Q: What does PET-OMAD-S (machine-learned potential) give for B2NAs (space group P-4m2)?
A: The volume per atom is 9.5 Å3/atom.

Q: What does DFT (PBEsol) give for HfVN2 (space group R3m, No. 160)?
A: The magnetic moment per atom is 0.29 μ_B/atom.

Task: estimate the DFT (PBEsol) result for cubic CaF2 (under an applied pressure of 2 GPa).
Answer: directionally averaged hole effective mass (harmonic mean) 1.879 mₑ

Q: What does DFT-LDA give for BN (space group F-43m, No. 216) (+2% (001) biaxial strain)?
A: The directionally averaged hole effective mass (harmonic mean) is 0.518 mₑ.

Task: estimate the DFT (PBEsol) result for δ-TiCu.
Answer: formation energy from the elements -0.06 eV per atom
In the lab, TiCu (P4/nmm) shows a formation enthalpy of -19.2 kJ/mol (powder, high-temperature calorimetry).

Task: estimate the DFT (PBEsol) result for ordered In0.5Al0.5Sb (space group P-4m2, No. 115) (in the GaAlSb2 lattice).
Answer: calculated energy band gap 0.73 eV

Task: estimate the MACE-MPA-0 (machine-learned potential) result for MoRu2Al (space group Fm-3m, No. 225).
Answer: bulk modulus B_0 272 GPa

Q: What does DFT (r2SCAN) give for sudburyite (PdSb) (remark: doubtful)?
A: The electron-phonon coupling parameter is 0.531.